Simulation summary

crystal  symmetry  case  experiment  theory  result
WC-type NbN  P$\bar{6}$m2  +0.75% [1$\bar{1}$00]/[0001] shear strain  unstrained NbN (Fm-3m): band gap 0 eV (a metal, no gap)  DFT (LDA)  calculated energy gap 0.00 eV
MgLa2Cu3Al4  P-4m2  -3.6% biaxial strain in the (100) plane, other dimensions held  -  hybrid DFT (HSE06)  electronic DOS in a window of about ±0.2 eV centered on the Fermi energy 0.479 states/eV per atom
Ta$_3$Pb  I$\bar{4}$2m  (110) biaxial strain, ε = -1.5%  -  hybrid DFT (HSE06)  electronic DOS in a window of about ±0.4 eV centered on the Fermi energy 0.429 states/eV per atom; energy difference ΔE with respect to the unstrained lattice 8.540 meV/atom; half-trace of the in-plane stress tensor (compression negative) -4.598 GPa
SnWS4  R3m  -  -  rVV10  density 5.699 g/cm^3; average distance from each atom to its closest neighbor 2.523 angstrom; a 3.450 angstrom; c-axis length 36.52 angstrom; average nearest-neighbor distance at the 6-coordinate W site 2.500 angstrom